Calculated properties

crystal; space group; case; functional; calculated band gap [eV]; measured
rhombohedral Ba3Ca3AsP5; R3; -; HSE12; 1.13; -
tetragonal ordered Hf0.5Zr0.5Ga(110) slab; I4_1md; 5.4 Å film; TM; 0.00; -
rhombohedral YSc2Pd4In(10-10) slab; R-3m; 5.4 Å film; HSE06 hybrid DFT; 0.00; -
trigonal KLi2AcBi2(11-20) slab; P-3m1; 9.8 Å film; HSE06 hybrid DFT; 1.05; -
tetragonal tripotassium orthovanadate (K3VO4); I-42m; (100) surface plane, 11.1 Å film; HSE06 hybrid DFT; 4.31; -
cubic calcium difluoride (CaF2); Fm-3m; (311) surface plane, 8.2 Å film; DFT-LDA; 5.59; bulk CaF2 (Fm-3m): band gap = 12.5 eV
tetragonal Sr4RhAu; P4/mmm; -; DFT (PBEsol); 0.00; -
hexagonal LaBr3; P63/m; -; r2SCAN+D4; 3.62; optical gap = 5.4 eV (10 K, synchrotron luminescence excitation spectra)